First-principles data

formula, space group, theory, result, experiment
LaNi4B, #191, r2SCAN+rVV10, average volume per atom 12.7 Å^3/atom, volume = 13.90 Å³/atom (diffraction)
Mo2NiB2, Immm, r2SCAN, density 8.85 g/cm^3; energy above the lowest-energy combination of other phases -24 meV atom⁻¹; atomization energy per atom 6.14 eV atom⁻¹; density of states at the Fermi level 0.35 per eV per atom, density = 8.4 g/cm³